First-principles data

PET-OMat-S+D3(BJ) (machine-learned potential) run on InAs (indium(III) arsenide), neutral V_In center, 32-atom cell, In-rich finished: formation energy = 3.04 eV
DFT (LDA) run on ZrNi₄In [F-43m, no. 216], Co_Ni center, 1 in 16 finished: density of electronic states g(E) within roughly 0.4 eV on either side of the Fermi level = 0.862 states/eV per atom
hybrid DFT (HSE06) run on Sc₄TiAl₃ [P4/mmm, no. 123], neutral V_Ti center, 32-atom cell, from the pure elements (remark: doubtful: it includes the strain energy of another functional's geometry) finished: formation energy = 0.69 eV
vdW-DF3-opt1 run on Ti₃Ru₂Pt [P4/mmm, no. 123], (101)-oriented surface, 8.8 Å film (remark: doubtful: it includes the strain energy of another functional's geometry) finished: E_surf = 2.63 J m⁻²
hybrid DFT (HSE06) run on NbRuCu [I4mm], (110) surface, 11.4 Å film (remark: doubtful: it includes the strain energy of another functional's geometry) finished: E_surf = 2.30 J m⁻²
SOGGA run on Ba₂Sr₃SnS₆ [C2, no. 5] finished: calculated energy gap = 1.72 eV
MACE-MPA-0 (machine-learned potential) run on Hf2ZrC2N [P3m1], (11-20) surface, 4.9 Å film finished: E_surf = 3.12 J m⁻²
DFT (LDA) run on YHfSb [P4/nmm], (100) surface, 8.5 Å film finished: workfunction = 3.43 eV
sX-LDA run on Ge₄SSe₃ [P2₁/m, no. 11], 2D sheet, 2 layers finished: calculated energy gap = 1.51 eV; vs observed: GeS0.25Se0.75 (alloy, Pnma): band gap = 1.27 eV (nanostructure, diffuse reflectance)
hybrid DFT (HSE06) run on BeZn₂TeSe₂ [Cm, no. 8] finished: elastic-constant Debye temperature TD = 292.8 K
SevenNet-0 (machine-learned potential) run on V₆RhSi [Pm-3, no. 200], Ga_Si center, 1 in 4 finished: substitution energy = 0.76 eV
DFT (r2SCAN) run on Pd₉AuIn₂ [P4/mmm, no. 123] finished: density of electronic states g(E) within roughly 0.4 eV on either side of the Fermi level = 0.788 states/eV per atom